Simulation summary

HfTa2N3 (space group P-3m1) by DFT (PBEsol) -> volume per atom 10.8 Å³ per atom
Al2CaO6Zr (space group P4/mmm) by MACE-MPA-0+D3(BJ) (machine-learned potential) -> volume per atom 9.8 Å³ per atom
Ba2GaO6Os (space group Fm-3m) by DFT (r2SCAN) (remark: not the ground state) -> volume per atom 12.8 Å³ per atom
Ba2Bi2O5 (space group P21/c) by CHGNet 0.3.0 (machine-learned potential) -> volume per atom 20.5 Å³ per atom
Cu2TaTi (space group Pmmm) by DFT (PBEsol) -> isotropic Poisson ratio (VRH) 0.355, polycrystalline longitudinal sound velocity 4.752 km/s, polycrystalline shear wave velocity 2.251 km/s, Debye temperature ΘD from the average sound velocity 312.0 K
C3Nb2Ta (space group Immm), -2% biaxial strain in the (001) plane by DFT (LDA) -> electronic density of states near the Fermi level (within about 0.2 eV) 0.319 states/eV per atom, strain energy 19.70 meV atom⁻¹, mean in-plane normal stress in the tension-positive convention -14.98 GPa
CHfNV (space group R3m) by PET-OMat-S (machine-learned potential) -> c44 145.8 GPa
molybdenum phosphide (space group P-6m2), at 2.5 GPa by DFT (PBEsol) -> volume per atom 14.0 Å³ per atom [experiment: MoP (P-6m2) at ambient pressure: volume 14.35 Å³/atom (diffraction)]
Mg3STe2 (space group I-4m2) by DFT (PBE) (remark: without LO-TO splitting) -> highest phonon wavenumber at q = 0 (without LO–TO splitting) 309 1/cm
Ni (space group Fm-3m) by DFT (PBEsol) -> electronic density of states near the Fermi level (within about 0.2 eV) 1.648 states/eV per atom, mean carrier speed at the Fermi energy 2.845 10⁵ m/s, near-EF spin polarization -79.27 %, largest atomic spin magnetic moment 0.616 μB, ΔE vs. BCC -104.1 meV atom⁻¹ [experiment: ordered moment 0.62 μB (for Ni, neutron scattering)]
L10 NiPd by DFT (PBEsol) -> polycrystalline longitudinal sound velocity 5.400 km/s, polycrystalline shear wave velocity 2.732 km/s, Debye temperature ΘD from the average sound velocity 392.0 K
Bi2SeTe2, two-dimensional crystal, +1% biaxial strain in its plane by HSE06@PBE -> theoretical electronic band gap 1.41 eV
ZnC2Se2 (space group Pc), +1.2% biaxial strain in the (010) plane by DFT (PBEsol) -> maximum first-shell bond length around zinc 2.529 Å, lattice strain perpendicular to the (010) planes -0.820 %
Ga3In9S5Se6Te (space group P31m), -3% biaxial strain in the (0001) plane by PBEsol+D3(BJ) -> electron band mass 0.13 m_e
AlAsIn2P2 (space group Imm2) by MACE-MPA-0 (machine-learned potential) -> volume per atom 25.4 Å³ per atom
ordered PdNiSn0.5Si1.5 (space group Pm) by DFT (PBEsol) -> electronic density of states near the Fermi level (within about 0.2 eV) 0.279 states/eV per atom